Computed values

crystal	space group	system	method	result	lab value
LiAlSi2O6	C2/c	-	the RPA on formation and cohesion (on PBEsol's orbitals)	RPA-calculated E<sub>form</sub> -3.03 eV per atom; cohesive energy E<sub>coh</sub> from ACFDT-RPA 5.80 eV per atom	formation enthalpy = -3055 kJ/mol, or -3.166 eV/atom (α-spodumene)
Mn2CrO6	Cm	-	r²SCAN+U	computed direct band gap 0.26 eV	-
rhombohedral F6 Fe1 Sc1	R-3, #148	gap: HSE06, wavelength: 589, thickness: 500	r²SCAN+U with independent particles and HSE06's gap, where absorption reaches 1 per μm	optical absorption edge taken at α = 1 μm⁻¹ 5.65 eV	-
Cu2ZnHfTe4	P-42m	-	HSEsol	volume per atom 27.4 Å^3/atom	-
MgCuP	Pnma	-	r²SCAN+rVV10	volume per atom 14.6 Å^3/atom	-
monoclinic NaP (sodium monophosphide)	P2<sub>1</sub>/c, #14	-	DFT (PBE)	calculated density 2.11 g cm⁻³; decomposition energy (negative if stable) -18 meV atom⁻¹; atomisation energy per atom 2.69 eV per atom	-
hexagonal Ga3 Hf2 Zr2	P6/mmm, #191	-	r2SCAN meta-GGA	volume per atom 18.7 Å^3/atom	-
VMnFeAl	F-43m	-	r2SCAN meta-GGA	magnetization M 1.02 μ_B/atom	saturation moment per atom = 0.21 μB (quaternary Heusler with Fe/Mn disorder, 3 K, isothermal magnetization)
monoclinic K6 S9 Ti2	P2, #3	-	r²SCAN+rVV10	formation energy -1.37 eV per atom	-
perovskite NaCoF<sub>3</sub>	-	-	r²SCAN+U	largest altermagnetic splitting between spin-up and spin-down bands 0.01 eV; mean altermagnetic spin-splitting energy ⟨ΔE⟩ 0.003 eV; energy by which the lowest altermagnetic ordering is favored over its best non-AM competitor 3.5 meV per magnetic atom	-
Cs2CuRhBr6	Fm-3m	-	HSE06 hybrid DFT	computed energy band gap 1.03 eV	-
orthorhombic Ba1 Te3 Ti1	Pnma, #62	-	r²SCAN+rVV10	computed energy band gap 0.00 eV	-
rhombohedral Ba2 Bi1 I1 O3	R3, #146	-	r²SCANh	computed energy band gap 4.57 eV	-
monoclinic Co1 F6 K1 Pd1	P2/m, #10	-	r²SCAN linear response	θ<sub>CW</sub> (linear response) -94 K	-
Cr2TiO4F2	P42/mnm	-	DFT (PBE)	magnetization M 0.00 μ_B/atom	-
triclinic Na<sub>2</sub>S<sub>2</sub>O<sub>7</sub> (sodium pyrosulfate)	P1, #1	-	DFT (PBE)	calculated density 2.38 g cm⁻³; decomposition energy (negative if stable) 19 meV atom⁻¹; atomisation energy per atom 4.32 eV per atom	Na2S2O7 (P-1): density = 2.658 g/cm³ (298 K)
monoclinic Fe4 Mn1 S7	C2, #5	-	r2SCAN meta-GGA	highest magnetic moment on any atom 4.04 μB; saturation magnetic polarisation J<sub>s</sub> 0.00 T	-
MoOCl3	P-421m	-	r²SCAN+U+rVV10	volume per atom 22.3 Å^3/atom	-
monoclinic Cl4 Li1 Tl1	C2/m, #12	-	r²SCAN+rVV10	calculated density 4.11 g cm⁻³; decomposition energy (negative if stable) 1 meV atom⁻¹; atomisation energy per atom 2.87 eV per atom	-
monoclinic As7 Cs2 Li1	P2<sub>1</sub>, #4	-	HSE06 hybrid DFT	computed direct band gap 2.16 eV	-
tetragonal B2 Ta2 W1	P4/mbm, #127	-	DFT (PBE)	formation energy -0.68 eV per atom	-
hexagonal Eu1 H3 Ni2 Pt3	P6mm, #183	-	r2SCAN meta-GGA	magnetization M 0.70 μ_B/atom	-
tetragonal Co2 Pt1 S3	P4<sub>2</sub>/mmc, #131	-	r²SCAN+rVV10	formation energy -0.48 eV per atom	-
K3AgO2	Ibam	-	r2SCAN meta-GGA	volume per atom 20.4 Å^3/atom	K3AgO2 (P212121): volume = 21.24 Å³/atom (diffraction)